Computed values

Within GGA-PBEsol, Mo2C (space group P-31m) is found to have an a of 5.183 Å and a lattice parameter c of 4.729 Å. Within rMS-RPBEl, the neutral Mg vacancy (VMg) in Mg<sub>3</sub>PdGa<sub>2</sub>Al<sub>3</sub> (space group P31m, No. 157) (relative to the pure elements, supercell of 27 atoms) (remark: doubtful: it includes the strain energy of another functional's geometry) is found to have a formation enthalpy of 1.50 eV. Within r²SCAN, ZrNb<sub>2</sub>C<sub>2</sub>(100) surface (space group Immm, No. 71) (t<sub>film</sub> = 9.7 Å) is found to have a vacuum work function of 3.39 eV. BaSrMg4Ti4O14 (space group Cm) was studied in r²SCAN, where its average volume per atom equals 11.5 Å³/atom. Cd substituting for Ag (CdAg) in silver aluminum sulfide (space group P3m1, No. 156) (1 out of 9) was studied in r²SCAN+rVV10+SOC, where its calculated widest band gap in the vicinity of the Fermi level equals 2.036 eV and its calculated E<sub>gap</sub> (HOMO-LUMO) equals 0.000 eV. As measured, undoped AgAlS2 (I-42d) has a band gap of 3.13 eV (single crystal, room-temperature gap). Within HSE12, Pb<sub>8</sub>S<sub>5</sub>Se<sub>3</sub> (space group P2/m, No. 10) is found to have a calculated widest band gap in the vicinity of the Fermi level of 0.966 eV and a calculated E<sub>gap</sub> (HOMO-LUMO) of 0.966 eV. SrCaInN(001) surface (space group Cmcm, No. 63) (t<sub>film</sub> = 7.4 Å) was studied in LDA, where its vacuum work function equals 2.57 eV. A neutral Pt antisite on the Co site (PtCo) in Sc<sub>2</sub>Co<sub>3</sub>Pt (space group R-3m, No. 166) (24-site supercell) was studied in GGA-PBEsol, where its density of states within about 0.4 eV of the Fermi energy equals 1.013 states/eV per atom, its spin polarisation in the vicinity of the Fermi level equals -30.49 %, its net spin magnetization integrated over the cell equals 9.472 μ_B and its largest local magnetic moment (spin contribution) equals 1.067 μ_B. Within GGA-PBEsol, Pt substituting for Cu (PtCu) in Pd<sub>5</sub>CuIn<sub>2</sub> (space group Pbam, No. 55) (1 out of 4) is found to have a substitution energy E<sub>sub</sub> of 0.15 eV. ZnInAsSe (space group R3m, No. 160) was studied in HSE, where its conduction-band effective mass equals 0.08 m0. Within vdW-DF2, Zn substituting for Sn (ZnSn) in NiAs-type PtSn (1 out of 24) is found to have a density of states within about 0.4 eV of the Fermi energy of 0.464 states/eV per atom. Within HSE, Ba<sub>2</sub>Cu<sub>4</sub>GeSb<sub>3</sub> (space group C222, No. 21) is found to have a density of states within about 0.4 eV of the Fermi energy of 0.276 states/eV per atom. Within GGA-PBEsol, Au4Pd3 (space group Immm) is found to have a density of states within about 0.4 eV of the Fermi energy of 0.699 states/eV per atom, a modulus of rigidity (Hill average) of 49.29 GPa, an E<sub>VRH</sub> of 136.0 GPa, a highest phonon frequency at q = 0 for the cell used in the calculation of 187.7 cm^-1, a Poisson's ratio (Hill) of 0.380 and a polycrystalline longitudinal elastic wave velocity v<sub>l</sub> of 3.921 km/s. low-pressure magnesium boron nitride was studied in rSCAN, where its calculated widest band gap in the vicinity of the Fermi level equals 1.826 eV and its calculated E<sub>gap</sub> (HOMO-LUMO) equals 1.826 eV. TiV<sub>5</sub>Sn<sub>2</sub> (space group P-4m2, No. 115) was studied in HSE, where its density of states within about 0.4 eV of the Fermi energy equals 0.913 states/eV per atom. Within BEEF-vdW, a (110)-cut slab of Fe<sub>4</sub>IrAl<sub>5</sub> (approximately 8 Å thick) is found to have a vacuum work function of 4.83 eV. Sb substituting for Sn (SbSn) (site 1 of 4) in SrY<sub>2</sub>Sn<sub>9</sub> (space group P4/mmm, No. 123) (1 out of 18) was studied in r²SCAN+SOC, where its density of states within about 0.4 eV of the Fermi energy equals 0.474 states/eV per atom. As substituting for Se (AsSe) (site 1 of 3) in WMoSe<sub>3</sub>Te (space group P-3m1, No. 164) (1 out of 24) was studied in HSE06+D3(BJ), where its calculated E<sub>gap</sub> (HOMO-LUMO) equals 0.000 eV. Ag<sub>2</sub>PbMnCl<sub>6</sub> (space group R-3, No. 148) was studied in GGA-PBEsol, where its average volume per atom equals 25.0 Å³/atom. Cd<sub>3</sub>Zn<sub>2</sub>Te<sub>3</sub>Se<sub>2</sub> (space group Cm, No. 8) was studied in Stillinger-Weber (force field), where its transverse sound velocity v<sub>t</sub> of the polycrystalline aggregate equals 2.057 km/s and its Debye temperature Θ<sub>D</sub> from the average sound velocity equals 222.4 K. Within WC, Rb<sub>4</sub>GaI<sub>5</sub>(100) surface (space group I4, No. 79) (t<sub>film</sub> = 16.9 Å) is found to have an IP of 4.95 eV. Within PET-OMAD-S (machine-learned potential), a neutral La antisite on the Ru site (LaRu) in SrCa<sub>2</sub>LaRu (space group P4/mmm, No. 123) (relative to the pure elements, supercell of 30 atoms) is found to have a formation enthalpy of 1.95 eV. Within LDA, Sb substituting for Bi (SbBi) in Sc<sub>2</sub>PBi (space group P6<sub>3</sub>/mmc, No. 194) (1 out of 8) is found to have a density of states within about 0.4 eV of the Fermi energy of 0.503 states/eV per atom. CaMg<sub>5</sub>Ag<sub>2</sub>(010) surface (space group Immm, No. 71) (t<sub>film</sub> = 8.7 Å) was studied in r²SCAN, where its mean nearest-neighbor separation equals 2.818 Å, its slab thickness between the outermost nuclei equals 7.622 Å and its minimum distance between any two atoms equals 2.703 Å. W substituting for Mo (WMo) (site 3 of 3) in Nb<sub>6</sub>Mo<sub>5</sub>Ge (space group C2/m, No. 12) (1 out of 10) was studied in r²SCAN, where its substitution energy E<sub>sub</sub> equals 0.26 eV. Rb<sub>4</sub>IrO<sub>4</sub>(100) surface (space group I4/m, No. 87) (t<sub>film</sub> = 16.3 Å) was studied in HSE (remark: not the ground state), where its calculated electronic band gap equals 1.06 eV. A neutral Ga antisite on the Co site (GaCo) in Sc<sub>3</sub>RuCo<sub>2</sub>Ga<sub>3</sub> (space group P31m, No. 157) (relative to the pure elements, supercell of 27 atoms) was studied in HSE (remark: doubtful: it includes the strain energy of another functional's geometry), where its formation enthalpy equals -1.51 eV. CoNiCu6Al4 (space group C2/m) was studied in EAM (force field), where its modulus of rigidity (Hill average) equals 25.43 GPa, its E<sub>VRH</sub> equals 69.21 GPa, its highest phonon frequency at q = 0 for the cell used in the calculation equals 355.9 cm^-1, its excess enthalpy over a mechanical mixture of P-3m1 NiCu<sub>3</sub>Al<sub>2</sub> and P-3m1 CoCu<sub>3</sub>Al<sub>2</sub> equals 0.115 meV per atom, its Poisson's ratio (Hill) equals 0.361 and its polycrystalline longitudinal elastic wave velocity v<sub>l</sub> equals 4.311 km/s. Within GGA-PBEsol, MnAu5Cu6 (space group Immm) is found to have a polycrystalline longitudinal elastic wave velocity v<sub>l</sub> of 4.043 km/s, a transverse sound velocity v<sub>t</sub> of the polycrystalline aggregate of 1.861 km/s and a Debye temperature Θ<sub>D</sub> from the average sound velocity of 259.3 K. Bi substituting for Pb (BiPb) (site 2 of 2) in Pb<sub>2</sub>TiSnO<sub>6</sub> (space group R3, No. 146) (1 out of 8) was studied in SOGGA11, where its net spin magnetization integrated over the cell equals 0.995 μ_B and its largest local magnetic moment (spin contribution) equals 0.230 μ_B. Within GGA-PBEsol, the (010) surface of HfNiP (space group Pnma) (7.3 Å film) is found to have a calculated electronic band gap of 0.00 eV. Within r²SCAN+SOC, La<sub>3</sub>Ga<sub>2</sub>Ge<sub>4</sub> (space group C2/m, No. 12) is found to have a density of states within about 0.2 eV of the Fermi energy of 0.387 states/eV per atom.